VMnO4 (#15), double counting: following, bands: r2scan, kelvin: 600, wavelength: 633 by r2SCAN+DMFT at 600 K with no U on the anions => gap of the paramagnet in DMFT's optics 1.2 eV, reflectance at 633 nm by DMFT 18 %, absorption coefficient at 633 nm by DMFT 3.6 per μm, photon energy at which an insulator's absorption reaches 5 per μm by DMFT 2.1 eV, solar absorptance of a 200 nm film by DMFT 40.1 %
CeAs (Fm-3m), (100) surface by DFT (r2SCAN) => surface energy 0.68 J/m²
W2Sr3O9 (#167) by hybrid DFT (HSE06) => formation energy -2.69 eV per atom
ZnHg2Se3 (#44) by hybrid DFT (HSE06) => calculated least direct gap 0.51 eV
TaAg3Se4 (#215) by r2SCAN+rVV10 (remark: without LO-TO splitting) => highest zone-center phonon 250 cm⁻¹
MnCd3Te4(100) (#25) by r2SCAN+rVV10 => surface energy 0.41 J/m²
CaZnGa (Imm2) by isotropic Eliashberg theory in r2SCAN => superconducting temperature by isotropic Eliashberg theory in r2SCAN, with any correction for spin-orbit coupling 0.0 K
spinel CdIn2O4 (Fd-3m) by r2SCAN's bands fitted to HSE06's (with spin-orbit coupling) => band gap of the bands used, in HSE06 with spin-orbit coupling 2.53 eV
InRb2Ge4As7 (#8) by hybrid DFT (HSE06) => calculated least direct gap 0.89 eV
Ir2LaO6 (#162) by DFT (r2SCAN) => formation energy -1.66 eV per atom
GaZnAsS (#160) by Boltzmann equation in r2SCAN => share of the lattice thermal conductivity that is tunnelling between modes at 300 K by the Boltzmann equation in r2SCAN 0.54 %, ratio of the best direction's lattice thermal conductivity to the worst's at 300 K by the Boltzmann equation in r2SCAN 1.02, lattice thermal conductivity in its worst direction at 300 K by the Boltzmann equation in r2SCAN 19.97 W/(m K), mean width of the phonons, as a share of their frequency, at 300 K by the Boltzmann equation in r2SCAN 1.43 %, mean lattice thermal conductivity in r2SCAN at 300 K 20.26 W/(m K)
ZnKP (#194) by hybrid DFT (HSE06) => calculated least direct gap 1.67 eV
ErCoC (P42/mmc), wavelength: 633, thickness: 10 by DFT (PBEsol) => least plasma energy over polarisations 2.02 eV, ratio of the second-greatest to the greatest of the three principal plasma energies 1, reflectance at 633 nm 47 %, plasmonic quality −ε1/ε2 at 633 nm 0.00, lightness L* 76, redness a* -3
MoNb2O8 (#1) by r2SCANh => calculated band gap 3.20 eV
Mg3ZnO4 (Pm-3m) by DFT (r2SCAN) => lattice thermal conductivity along a at 300 K by the Boltzmann equation in r2SCAN 23.12 W/(m K), lattice thermal conductivity along b at 300 K by the Boltzmann equation in r2SCAN 23.12 W/(m K), lattice thermal conductivity along c at 300 K by the Boltzmann equation in r2SCAN 23.12 W/(m K), free path beyond which half of the heat is carried at 300 K by the Boltzmann equation in r2SCAN 148.2 nm, mean lattice thermal conductivity with one isotope of each element at 300 K by the Boltzmann equation in r2SCAN 24.00 W/(m K), share of the heat-carrying phonons' scattering that is by four-phonon collisions at 300 K by the Boltzmann equation in r2SCAN 8.4 %
AlPdCaSi2 (#119) by linear response in r2SCAN => electron-phonon coupling λ 0.28
Cu4KSe3 (#123) by isotropic Eliashberg theory in r2SCAN => superconducting temperature by isotropic Eliashberg theory in r2SCAN, with any correction for spin-orbit coupling 0.0 K
BeB2 (Cmcm) by DFT (r2SCAN) => shear modulus 171 GPa, Young's modulus 387 GPa; vs lab value: BeB2 (P6/mmm): shear modulus = 154 GPa (ceramic, contains a small amount of Be2B, sample density 2.25 g/cm3)
In3Ni2(01-11) (#164), without spin polarization by DFT (r2SCAN) => work function 4.22 eV
AlKSi3O8 (#2) by hybrid DFT (HSE06) => lattice thermal conductivity in its best direction at 300 K by the Boltzmann equation in HSE06 2.75 W/(m K)
orthorhombic FeTmO3 by r2SCAN+U+rVV10 => formation energy -2.95 eV per atom
PSe2 (#4), temperature: 300, mass of: P, mass: 74.9 by Boltzmann equation in r2SCAN+rVV10, with P's mass set to 74.9 => mean lattice thermal conductivity at 300 K by the Boltzmann equation in r2SCAN, with one element's mass changed 0.85 W/(m K), lattice thermal conductivity in its best direction at 300 K by the Boltzmann equation in r2SCAN, with one element's mass changed 1.14 W/(m K), lattice thermal conductivity in its worst direction at 300 K by the Boltzmann equation in r2SCAN, with one element's mass changed 0.64 W/(m K), ratio of the best direction's lattice thermal conductivity to the worst's at 300 K by the Boltzmann equation in r2SCAN, with one element's mass changed 1.78, mean lattice thermal conductivity with one isotope of each element at 300 K by the Boltzmann equation in r2SCAN, with one element's mass changed 0.86 W/(m K), mean width of the phonons, as a share of their frequency, at 300 K by the Boltzmann equation in r2SCAN, with one element's mass changed 1.50 %
alpha-quartz GeO2 by hybrid DFT (HSE06) => calculated band gap 5.47 eV; vs lab value: band gap = 6.6 eV (hexagonal, quartz type)
Ag2AlBS4 (I-4), element: B, hole: whole by r2SCAN, with a whole hole => first inflection of the B K edge with a whole hole 192.3 eV, first peak of the B K edge with a whole hole 192.8 eV, cross-section at the first peak of the B K edge with a whole hole 12.593 Mb, tallest peak of the B K edge with a whole hole 192.8 eV
ZnRbI3 (#36) by hybrid DFT (HSE06) => calculated band gap 4.06 eV
L-Mg2NF by perturbation theory (r2SCAN) => electronic permittivity, as AMSET was given it 3.4
XeF2N2O4(100) (#2) by r2SCAN+rVV10 (remark: may be polar) => surface energy 0.43 J/m²
ordered MgTe0.25Se0.75 (#160) by hybrid DFT (HSE06) => calculated band gap 2.46 eV
Hg2Sr5(111) (#15) by DFT (r2SCAN) => surface energy 0.45 J/m²
CrB-type NiPr by DFT (r2SCAN) => volume 22.3 Å³ per atom; vs lab value: volume = 22.06 Å³/atom (diffraction)
CaFe2O4-type La2BaO4 by HSE06, with a core hole and no reference => mean O 1s binding energy with a core hole in HSE06 525.79 eV
ZrMgO3 (#161) by r2SCANh => electronic permittivity 3.85, lowest optical vibration at Γ 202 cm⁻¹, highest vibration at Γ, with the longitudinal shift 768 cm⁻¹